Simulation summary

Within r²SCAN, tetragonal Lu2Pd2Si in P4/mbm is found to have a density of 10.10 g/cm³, a mean distance to the nearest neighbour of 2.733 Å, a lattice constant a of 7.235 Å, a lattice constant c of 3.713 Å and a mean distance from the Si site to its 14 nearest neighbours of 3.197 Å.
As measured, ZrSiO4 (phase not stated) has a density of 4.6 g/cm³ (293 K). hexagonal ZrSiO4 in P6_3mc was studied in GGA-PBEsol, where its density equals 2.172 g/cm³, its mean distance to the nearest neighbour equals 1.680 Å, its lattice constant a equals 5.836 Å, its lattice constant c equals 9.504 Å and its mean distance from the Zr site to its 4 nearest neighbours equals 1.942 Å.
Experiment gives PbO (P4/nmm) a density of 9.3 g/cm³ (litharge (tetragonal)) and a = 3.99, c = 5.02 Å (red, B10 type). alpha-PbO was studied in PBE+D3(BJ), where its density equals 9.120 g/cm³, its mean distance to the nearest neighbour equals 2.341 Å, its lattice constant a equals 4.035 Å, its lattice constant c equals 4.994 Å and its mean distance from the Pb site to its 4 nearest neighbours equals 2.341 Å.
Within GGA-PBEsol, rhombohedral HfTaNb2N4 in R-3m is found to have a density of 11.66 g/cm³, a mean distance to the nearest neighbour of 2.194 Å, a lattice constant a of 3.117 Å, a lattice constant c of 30.54 Å and a mean distance from the Hf site to its 6 nearest neighbours of 2.206 Å.
Within GGA-PBE, rhombohedral Pb3Zn2S4Se in R3m is found to have a density of 6.159 g/cm³, a mean distance to the nearest neighbour of 2.556 Å, a lattice constant a of 4.098 Å, a lattice constant c of 53.36 Å and a mean distance from the Zn site to its 6 nearest neighbours of 2.972 Å.
Within GGA-PBEsol, Mn2CoAuGe2 in P-6m2 (remark: not the ground state) is found to have a density of 10.26 g/cm³, a mean distance to the nearest neighbour of 2.456 Å, a lattice constant a of 4.211 Å, a lattice constant c of 5.388 Å and a mean distance from the Au site to its 11 nearest neighbours of 2.694 Å.
Within GGA-PBEsol, CdHgSe2 in P3m1 is found to have a density of 6.823 g/cm³, a mean distance to the nearest neighbour of 2.647 Å, a lattice constant a of 4.329 Å, a lattice constant c of 7.061 Å and a mean distance from the Hg site to its 4 nearest neighbours of 2.657 Å.
hexagonal Hf4AlN3 in P6_3/mmc was studied in GGA-PBEsol, where its density equals 12.19 g/cm³, its mean distance to the nearest neighbour equals 2.313 Å, its lattice constant a equals 3.164 Å, its lattice constant c equals 24.61 Å and its mean distance from the Hf site to its first shell of neighbours equals 2.236 Å.
Ti2CrN3 in P-3m1 was studied in GGA-PBEsol, where its density equals 5.849 g/cm³, its mean distance to the nearest neighbour equals 2.069 Å, its lattice constant a equals 2.970 Å, its lattice constant c equals 7.054 Å and its mean distance from the Cr site to its 6 nearest neighbours equals 2.043 Å.
Within GGA-PBEsol, rhombohedral InGaAl2O6 in R3 is found to have a density of 5.654 g/cm³, a mean distance to the nearest neighbour of 1.922 Å, a lattice constant a of 5.035 Å, a lattice constant c of 13.43 Å and a mean distance from the In site to its 6 nearest neighbours of 2.172 Å.
Within r2SCAN+D3(BJ), GaB3N2As2 in Imm2 is found to have a density of 3.748 g/cm³, a mean distance to the nearest neighbour of 1.762 Å, a lattice constant a of 3.080 Å, a lattice constant b of 16.16 Å, a lattice constant c of 4.985 Å and a mean distance from the Ga site to its 3 nearest neighbours of 1.853 Å.
Within GGA-PBEsol, rhombohedral LiScTe2 in R-3m is found to have a density of 5.103 g/cm³, a mean distance to the nearest neighbour of 2.915 Å, a lattice constant a of 4.099 Å, a lattice constant c of 20.60 Å and a mean distance from the Sc site to its 6 nearest neighbours of 2.907 Å.
Pb2SnTiO6 in P4mm was studied in GGA-PBEsol, where its density equals 8.627 g/cm³, its mean distance to the nearest neighbour equals 2.079 Å, its lattice constant a equals 3.992 Å, its lattice constant c equals 8.176 Å and its mean distance from the Sn site to its 5 nearest neighbours equals 2.023 Å.
Within PBE+D3(BJ), trigonal Sn2Ti2S7Se in P3m1 is found to have a density of 4.355 g/cm³, a mean distance to the nearest neighbour of 2.534 Å, a lattice constant a of 3.483 Å, a lattice constant c of 23.11 Å and a mean distance from the Ti site to its 6 nearest neighbours of 2.496 Å.
Li2VNbO6 in R3 was studied in GGA-PBE, where its density equals 4.073 g/cm³, its mean distance to the nearest neighbour equals 1.855 Å, its lattice constant a equals 5.102 Å, its lattice constant c equals 13.77 Å and its mean distance from the V site to its 6 nearest neighbours equals 1.937 Å.
Within PBE+D3(BJ), trigonal MoReS4 in P-3m1 is found to have a density of 6.695 g/cm³, a mean distance to the nearest neighbour of 2.395 Å, a lattice constant a of 3.138 Å, a lattice constant c of 23.87 Å and a mean distance from the S site to its 3 nearest neighbours of 2.398 Å.
SnSeTe in P63mc was studied in r2SCAN+D3(BJ), where its density equals 6.494 g/cm³, its mean distance to the nearest neighbour equals 2.913 Å, its lattice constant a equals 3.992 Å, its lattice constant c equals 12.05 Å and its mean distance from the Sn site to its 6 nearest neighbours equals 2.935 Å.
rhombohedral LuScAl2O6 in R32 was studied in GGA-PBE, where its density equals 6.217 g/cm³, its mean distance to the nearest neighbour equals 1.939 Å, its lattice constant a equals 5.211 Å, its lattice constant c equals 12.60 Å and its mean distance from the Sc site to its 3 nearest neighbours equals 2.071 Å.
Ge2SbGaS5 in P3m1 was studied in rev-vdW-DF2, where its density equals 4.423 g/cm³, its mean distance to the nearest neighbour equals 2.607 Å, its lattice constant a equals 3.767 Å, its lattice constant c equals 15.19 Å and its mean distance from the S site to its first shell of neighbours equals 2.675 Å.
In the lab, V2O3 (Ia-3) shows a = 9.382 Å (cubic bixbyite, 4 K, neutron powder diffraction). In the lab, V2O3 (R-3c) shows a density of 4.87 g/cm³ (293 K). Within GGA-PBE, bixbyite-type V2O3 is found to have a density of 4.780 g/cm³, a mean distance to the nearest neighbour of 1.974 Å, a lattice constant a of 9.409 Å and a mean distance from the V site to its 6 nearest neighbours of 2.030 Å.
cubic RbW2O6 in Fm-3m (+3% (001) biaxial strain) was studied in GGA-PBEsol, where its density equals 7.413 g/cm³, its mean distance to the nearest neighbour equals 2.052 Å, its shortest distance from O to its first shell of neighbours equals 1.925 Å, its longest distance from O to its first shell of neighbours equals 1.999 Å and its strain normal to the (001) plane equals -0.800 %.
Within GGA-PBEsol, orthorhombic BaTiSe3 in Amm2 is found to have a density of 5.550 g/cm³, a mean distance to the nearest neighbour of 2.613 Å, a lattice constant a of 4.957 Å, a lattice constant b of 7.080 Å, a lattice constant c of 7.197 Å and a mean distance from the Se site to its first shell of neighbours of 2.449 Å.
Within LDA, cubic RuNiSi in F-43m is found to have a density of 7.868 g/cm³, a mean distance to the nearest neighbour of 2.344 Å, a lattice constant a of 5.413 Å and a mean distance from the Ru site to its 4 nearest neighbours of 2.344 Å.
tetragonal BAl2N2As in I-4m2 was studied in LDA, where its density equals 3.974 g/cm³, its mean distance to the nearest neighbour equals 1.891 Å, its lattice constant a equals 2.763 Å, its lattice constant c equals 18.36 Å and its mean distance from the B site to its 4 nearest neighbours equals 1.621 Å.